Computed values

- SnSiO4 (Pmn2_1), +1% (001) biaxial strain: DFT-r2SCAN theoretical band gap 2.3 eV
- GeTe, sheet, +2% biaxial strain in its plane: WC theoretical band gap 0.9 eV
- hexagonal NiSe (P6_3/mmc), pressure: 3 GPa: DFT-HSE06 theoretical band gap 0.0 eV
- Ti2PbSrO6 (I-42m): DFT-PBEsol theoretical band gap 1.8 eV; vs lab value: Pb0.5Sr0.5TiO3 (alloy): optical gap = 3.55 eV (film)
- lonsdaleite Si, +1.2% axial strain in the [1-100] direction: GW (G0W0 from PBE) theoretical band gap 0.8 eV; vs lab value: unstrained Si (4-layer polytype, P63/mmc): band gap = 1.2 eV (optical transmission)
- Al3PAs2 (I-4m2), +2.25% uniaxial strain along [100]: GW (G0W0 from PBE) theoretical band gap 1.9 eV
- HfZr4WN6 (Pm): DFT-PBE theoretical band gap 0.0 eV
- TiO2(B) (C2/m): HSEsol theoretical band gap 4.4 eV; vs lab value: band gap = 3.0 eV (TiO2 (B), n-type)